First-principles data

Within r²SCAN, BaPdZn [P-6m2] (remark: metallic, and in good metals electrons carry most of the heat) is found to have a K/G of 2.54, a v$_l$ of 3.37 km/s, a transverse elastic wave velocity v$_t$ of 1.71 km/s, an average elastic wave velocity v$_m$ of 1.92 km/s, a Debye temp. of 191 K and a minimum lattice thermal conductivity of 0.42 W/m-K. C$_{13}$H$_{14}$Cl$_2$SiZr [#2] was studied in r2SCAN+rVV10, where its minimum carbon–hydrogen bond distance d$_{min}$ equals 1.08 Å, its nearest-neighbour spacing d(C–C) equals 1.40 Å, its minimum silicon–carbon bond distance d$_{min}$ equals 1.86 Å and its minimum zirconium–chlorine bond distance d$_{min}$ equals 2.44 Å. Within r²SCAN, Ho2S3 [Pnma] is found to have a rigidity modulus of 47.2 GPa, a tensile modulus of 120 GPa, a ν of 0.27, a mass density of 6.69 g/cm³, a bulk modulus under hydrostatic loading of 86.3 GPa and an A$_U$ of 0.28. When Ho2S3 (monoclinic, P21/m) is measured, the density is 5.92 g/cm³. Within r²SCAN, LaMgPd$_4$Zn$_2$ [#166] is found to have a R(450 nm) of 47 %, a R(550 nm) of 58 %, a R(633 nm) of 68 % and a R(650 nm) of 69 %. Within HSE, K3Li2RuF9 [P-3m1] is found to have a theoretical band-gap energy of 2.44 eV. Within r2SCAN+rVV10, SrCu [P63/mmc] is found to have a C11 of 55.7 GPa, a C12 of 23.3 GPa, a C13 of 13.2 GPa, a C33 of 35.3 GPa and a C44 of 6.5 GPa. Within r²SCAN, NiPt$_6$Sb [#69] is found to have a net magnetization of 0.12 T and a degree of spin polarisation at the Fermi energy of -42 %. C$_{10}$H$_8$Br$_2$CdCl$_2$N$_2$ [#14] was studied in r2SCAN+rVV10, where its absolute value of the nuclear quadrupole coupling constant of chlorine equals 12.4 MHz and its Cl NQR frequency ν$_{NQR}$ (highest line) equals 6.25 MHz. Within r²SCAN, TaMnRuRh [#216] is found to have a magnetic moment on the manganese atom of 3.97 μ_B, a magnetic moment on the ruthenium atom of 0.47 μ_B and a magnetic moment on the rhodium atom of 0.46 μ_B. Cs$_2$CrI$_2$Cl$_2$ [#64] was studied in r2SCAN+U+rVV10, where its formation energy equals -1.64 eV/atom. PrRhSn [#189] was studied in r²SCAN, where its average Bader volume per Pr atom equals 20.4 Å3, its average Bader volume per Rh atom equals 23.6 Å3 and its average Bader volume per Sn atom equals 23.7 Å3. Within r²SCAN, HoNiIn [#189] is found to have a DOS at E$_F$ of 0.87 per eV per atom. Sn$_3$TeSe$_8$ [#166] was studied in HSE, where its theoretical minimum direct band gap equals 1.19 eV, its theoretical E$_g$^SOC equals 0.30 eV and its theoretical lowest direct bandgap including spin-orbit interaction equals 1.08 eV. YAg$_2$Zn$_{10}$ [#69] was studied in r²SCAN, where its bare plasma frequency ω$_{pl}$ equals 5.70 eV, its root-mean-square Fermi velocity equals 7.53 ×10⁵ m/s, its ρ$_0$ × λ equals 12.3 ×10⁻¹⁶ Ω m², its smallest principal plasma frequency equals 5.36 eV, its maximum plasma frequency equals 6.19 eV and its ρ$_{0λ}$ along the best axis equals 11.8 ×10⁻¹⁶ Ω m². Cu4TeSeS2 [I-4] was studied in r²SCAN (remark: metallic, and in good metals electrons carry most of the heat), where its K/G equals 5.94, its v$_l$ equals 4.21 km/s, its transverse elastic wave velocity v$_t$ equals 1.56 km/s, its average elastic wave velocity v$_m$ equals 1.77 km/s, its Debye temp. equals 195 K and its minimum lattice thermal conductivity equals 0.56 W/m-K. Cu$_2$GeSe$_3$ [#9] was studied in r²SCAN, where its r2SCAN-calculated gap in the absence of spin-orbit effects equals 0.07 eV. In the lab, it shows a band gap of 0.81 eV (300 K, optical absorption edge).